rock-salt NSc(001) (space group Fm-3m), 6.8 Å slab | HSE06 | electron affinity (EA) 2.9 eV
Sr3CrN3 (space group P63/m), (0001) surface, 10.5 Å film | PBEsol (remark: doubtful) | electron affinity (EA) 2.2 eV
wurtzite AsIn(11-20) (space group P6<sub>3</sub>mc), 8.7 Å slab | LDA | electron affinity (EA) 4.3 eV; vs experimental value: AsIn (F-43m): electron affinity 4.9 eV
Al<sub>2</sub>Ga<sub>2</sub>InSb<sub>5</sub>(11-20) (space group R3m), 4.5 Å slab | PBE | electron affinity (EA) 3.8 eV
SSeSn (space group P3m1), two-dimensional (2D) nanosheet, 2L | r2SCAN+rVV10 | electron affinity (EA) 5.2 eV
Al<sub>5</sub>InP<sub>6</sub>(010) (space group Cm), 17.6 Å slab | HSE06 | electron affinity (EA) 4.3 eV
Ca<sub>3</sub>S<sub>2</sub>Se(11-20) (space group P-6m2), 6.0 Å slab | r2SCAN+rVV10 | electron affinity (EA) 2.4 eV
PbSeSnTe(11-20) (space group R3m), 8.8 Å slab | HSE06@PBE | electron affinity (EA) 3.5 eV
BaF<sub>4</sub>Sr(11-20) (space group R-3m), 8.6 Å slab | PBE | electron affinity (EA) 1.0 eV
rock-salt SrTe(110) (space group Fm-3m), 18.7 Å slab | r2SCAN+D4 | electron affinity (EA) 2.5 eV; vs experimental value: SrTe (Fm-3m): electron affinity 2.4 eV (temperature dependence of conductivity and thermionic emission)
AsLiSe<sub>2</sub>(110) (space group C2/m), 16.2 Å slab | LDA | electron affinity (EA) 5.0 eV
zinc-blende GaN(110), 7.9 Å slab | HSE06@PBE | electron affinity (EA) 3.9 eV; vs experimental value: GaN (wurtzite, P63mc): electron affinity 4.1 eV (298 K)
HfNi<sub>2</sub>Sn<sub>2</sub>Zr(11-20) (space group R3m), 4.3 Å slab | PBE | electron affinity (EA) 3.8 eV
zinc-blende BN(110), 16.6 Å slab | PBEsol | electron affinity (EA) 4.3 eV; vs experimental value: BN (cubic, F-43m): electron affinity -0.3 eV
cristobalite O<sub>2</sub>Si(001) (space group P4<sub>1</sub>2<sub>1</sub>2), 7.1 Å slab | PBE0@PBE | electron affinity (EA) 3.5 eV; vs experimental value: O2Si (amorphous): electron affinity 0.9 eV (300 K, approximate)
orthorhombic GeS (space group Pnma), sheet, 3 layers | vdW-DF-C09 | electron affinity (EA) 3.7 eV; vs experimental value: GeS (Pnma): electron affinity 4.11 eV (photoemission ionisation energy minus band gap)
tetragonal GeS2 (space group I-42d), (110) surface, 11.8 Å film | PBEsol | electron affinity (EA) 4.6 eV
AgS<sub>2</sub>Sc(11-20) (space group R3m), 7.4 Å slab | RPBE | electron affinity (EA) 3.8 eV
AlCoO<sub>3</sub>(11-20) (space group R-3), 7.2 Å slab | PBE+U | electron affinity (EA) 5.6 eV
Bi<sub>2</sub>MnSe<sub>2</sub>Te<sub>2</sub> (space group R3m), two-dimensional (2D) nanosheet, 1 ML | PBE+D3(BJ) (remark: doubtful) | electron affinity (EA) 4.5 eV
AlGa<sub>7</sub>S<sub>4</sub>Se<sub>2</sub>Te<sub>2</sub>, two-dimensional (2D) nanosheet | PBE (remark: doubtful) | electron affinity (EA) 3.9 eV
CsKO(110) (space group F-43m), 9.3 Å slab | LDA | electron affinity (EA) 1.4 eV
Hf<sub>2</sub>S<sub>6</sub>Zr (space group R-3), two-dimensional (2D) nanosheet, 1 ML | HSE06@PBE | electron affinity (EA) 4.8 eV
alpha-GeSe, two-dimensional (2D) nanosheet, 3L | LDA | electron affinity (EA) 3.9 eV; vs experimental value: GeSe (Pnma): electron affinity 4.27 eV (ionisation energy less the band gap)
S<sub>4</sub>SnZr (space group P2/m), two-dimensional (2D) nanosheet, 3L | rev-vdW-DF2 | electron affinity (EA) 6.6 eV
Cd2SSe (space group P3m1), (11-20) surface, 4.3 Å film | PBE | electron affinity (EA) 3.8 eV
cubic O<sub>2</sub>Sn(001) (space group Pa-3), 7.8 Å slab | PBEsol | electron affinity (EA) 6.8 eV; vs experimental value: O2Sn (rutile, P42/mnm): electron affinity 4.5 eV (approximate, from conduction band minimum versus vacuum)
AlAsGa<sub>4</sub>P<sub>4</sub>(11-20) (space group R3m), 3.9 Å slab | WC | electron affinity (EA) 3.7 eV
SrS, (001) film, about 9 Å thick, with Ba for the outermost Sr | HSE06 | electron affinity (EA) 1.3 eV
GaInO<sub>3</sub>(0001) (space group R-3), 14.3 Å slab | PBEsol | electron affinity (EA) 4.7 eV
Bi<sub>6</sub>S<sub>5</sub>Se<sub>3</sub>Te, two-dimensional (2D) nanosheet | PBEsol | electron affinity (EA) 5.1 eV
galena (PbS) (space group Fm-3m), (001) surface, 17.7 Å film | PBEsol | electron affinity (EA) 3.5 eV; vs experimental value: PbS (Fm-3m): electron affinity 4.6 eV (300 K)